Simulation summary

Measurements on Ge (Fd-3m) find a highest zone-centre phonon of 301 cm⁻¹ (Raman spectroscopy). PBE gives Ge (P63/mmc) (remark: without LO-TO splitting) a highest-frequency Γ mode without LO–TO splitting of 100 cm^-1.